Computed values

1. defect chalcopyrite mercury thiogallate: RPBE volume 25.0 Å3/atom [lab value: volume = 22.21 Å³/atom (diffraction)]